{"formula": "Sn2TiSSe5", "sg": "P3m1", "xc": "mBEEF", "hole mass (harmonic mean over directions) [m_e]": 1.045}
{"formula": "MoCo4Pt", "sg": "F-43m, No. 216", "xc": "PBEsol", "bulk modulus [GPa]": 261}
{"formula": "Ga2Al4N3As3", "sg": "P3m1, No. 156", "case": "uniaxial strain ε = +1.6% along [1-100]", "xc": "LDA", "density of states within about 0.4 eV of the Fermi level [states/eV per atom]": 0.101}
{"formula": "Na2Hg2CaBi2", "sg": "R-3m, No. 166", "xc": "r2SCAN+SOC", "density of states within about 0.2 eV of the Fermi level [states/eV per atom]": 0.338}
{"formula": "In4AlP4Sb", "sg": "Imm2", "xc": "r²SCAN", "electron effective mass [electron masses]": 0.09}
{"formula": "WO3", "sg": "P4/nmm", "case": "+4.5% shear strain between [100] and [001]", "xc": "vdW-DF3-opt2", "energy relative to the unstrained cell [meV/atom]": 5.140, "shear stress [GPa]": 2.602}
{"formula": "Mg2Sb2O7", "sg": "C2/m", "xc": "B3LYP", "calculated smallest direct gap [eV]": 4.331}
{"formula": "Ba2BiH", "sg": "P4/nmm", "xc": "PBEsol", "volume [Å³ per atom]": 31.7}
{"formula": "SrCd3Al2", "sg": "P6/mmm, No. 191", "xc": "SevenNet-0 (machine-learned potential)", "shear modulus (Hill average) [GPa]": 12.94, "Young's modulus (Hill average) [GPa]": 35.61, "elastic constant C11 [GPa]": 57.85, "elastic constant C12 [GPa]": 35.29, "elastic constant C13 [GPa]": 40.83, "elastic constant C33 [GPa]": 94.66}
{"formula": "K2TiWN4", "sg": "I-4, No. 82", "xc": "MACE-MPA-0 (machine-learned potential)", "bulk modulus [GPa]": 46}
{"formula": "CuCr2Te4", "sg": "Fd-3m, No. 227", "case": "parallel (FM) spin order", "observed": "CuCr2Te4 (spinel, Fd-3m): a = 11.049 Å, density = 6.67 g/cm³", "xc": "PBEsol", "lattice constant a [Å]": 11.01, "density [g/cm³]": 6.757, "mean distance to the nearest neighbour [Å]": 2.560}
{"formula": "Zr2PtNiSi4", "sg": "Cmc21", "xc": "PBEsol", "density of states within about 0.4 eV of the Fermi level [states/eV per atom]": 0.483}
{"formula": "HfPtCuIn", "sg": "P4/nmm", "xc": "r²SCAN", "remark": "doubtful", "energy relative to the F-43m order [meV/atom]": 56.14}
{"formula": "Mn4ZrFe5", "sg": "P4/mmm, No. 123", "case": "P = 6 GPa", "xc": "PET-OMat-S (machine-learned potential)", "shear modulus (Hill average) [GPa]": 69.12, "Young's modulus (Hill average) [GPa]": 186.8, "elastic constant C11 [GPa]": 258.4, "elastic constant C12 [GPa]": 169.7, "elastic constant C13 [GPa]": 185.9, "elastic constant C33 [GPa]": 290.2}
{"formula": "Mg4In4Sn", "sg": "Cm, No. 8", "xc": "OFR2", "density of states within about 0.2 eV of the Fermi level [states/eV per atom]": 0.414}
{"formula": "Sn4Zn2S3Se3", "sg": "C2/m", "case": "at 3 GPa", "xc": "AM05", "density of states within about 0.4 eV of the Fermi level [states/eV per atom]": 0.128}
{"formula": "AsCl5", "sg": "P63/mmc", "xc": "HSE06+D3", "volume [Å³ per atom]": 30.3}
{"formula": "elemental sulfur", "sg": "P3221, No. 154", "observed": "S (Fddd): band gap = 2.65 eV (direct)", "xc": "PBEsol+D3(BJ)", "calculated band gap [eV]": 2.20}
{"formula": "C9H5N", "sg": "P-1, No. 2", "case": "+3% biaxial strain in (010), no Poisson relaxation", "xc": "HSE06+D3(BJ)", "calculated band gap [eV]": 3.85}
{"formula": "InSeS", "sg": "C2/m, No. 12", "xc": "r2SCAN+D3(BJ)", "mean distance from the In site to its 3 nearest neighbours [Å]": 2.633}
{"formula": "LiGe2P3", "sg": "Imm2", "xc": "PBEsol", "remark": "doubtful: it relaxed to a cell whose proportions differ from the given one's by over 8%", "volume [Å³ per atom]": 20.1}
{"formula": "PdAu2", "sg": "Fmmm, No. 69", "xc": "WC", "density of states within about 0.4 eV of the Fermi level [states/eV per atom]": 0.480}
{"formula": "calcite-type FeBO3", "sg": "R-3c", "case": "+2% uniaxial strain along [0001], other dimensions held", "xc": "r2SCAN+rVV10", "calculated band gap [eV]": 1.64}
{"formula": "Zn5S3Se2", "sg": "R3m", "xc": "vdW-DF2", "hole mass (harmonic mean over directions) [m_e]": 0.338}
{"formula": "calcium difluoride", "sg": "Fm-3m, No. 225", "case": "-1.5% (110) biaxial strain", "xc": "r²SCAN", "hole mass (harmonic mean over directions) [m_e]": 1.918, "energy relative to the unstrained cell [meV/atom]": 3.032, "mean in-plane stress, positive in tension [GPa]": -2.471}
{"formula": "Rb3CoH6", "sg": "Fm-3m, No. 225", "xc": "MACE-MPA-0 (machine-learned potential)", "volume [Å³ per atom]": 15.0}
{"formula": "Zn2TeSO8", "sg": "P-4m2, No. 115", "xc": "r²SCAN", "formation energy [eV per atom]": -1.25}
{"formula": "nickel(III) phosphate", "sg": "I41/a, No. 88", "case": "P = 6 GPa", "xc": "r²SCAN", "density [g/cm³]": 4.157, "mean distance to the nearest neighbour [Å]": 1.596, "mean distance from the Ni site to its 4 nearest neighbours [Å]": 1.857}
{"formula": "FeSe", "sg": "P63/mmc", "xc": "PBEsol+SOC", "density of states within about 0.2 eV of the Fermi level [states/eV per atom]": 1.069, "largest spin moment on one atom [μB]": 2.049, "largest orbital moment on one atom, in size [μB]": 0.071}
{"formula": "TiCu4Cd", "sg": "F-43m, No. 216", "xc": "PBEsol", "lowest optical phonon at the zone centre (negative if imaginary) [cm⁻¹]": 97.29}
{"formula": "Xe", "sg": "P63/mmc", "observed": "Xe (Fm-3m): band gap = 9.3 eV (exciton series limit in absorption and reflection)", "xc": "LDA", "calculated smallest direct gap [eV]": 5.807}
{"formula": "Sr12Ag2TlIn", "sg": "Cmmm, No. 65", "xc": "MACE-MPA-0 (machine-learned potential)", "formation energy [eV per atom]": -0.18}